Task: estimate the LDA result for Nb2V2Pt [Pm, monoclinic] (Pm ordered phase, 55% dissimilar pairs) (remark: doubtful: it includes the strain energy of another functional's geometry).
Answer: formation energy -0.2 eV/atom

Task: estimate the SOGGA result for silver antimony telluride [Cmmm, orthorhombic].
Answer: density of states within about 0.2 eV of the Fermi level 0.402 states/eV per atom, mean Fermi velocity 8.154 10⁵ m/s and energy relative to the Amm2 structure 7.53 meV/atom

Task: estimate the MACE-MPA-0+D3(BJ) (machine-learned potential) result for C22H14N2 [P21/c] (at 2 GPa).
Answer: volume 9 Å³/atom
As measured, C22H14N2 (P21/c) at ambient pressure has a volume of 9.59 Å³/atom (293 K, diffraction).

Task: estimate the rev-vdW-DF2 result for Zr2Sn3Se10 [C2/m, monoclinic] (-0.8% uniaxial deformation along [010]).
Answer: energy relative to the unstrained cell 0.518 meV/atom and uniaxial stress, positive in tension -0.779 GPa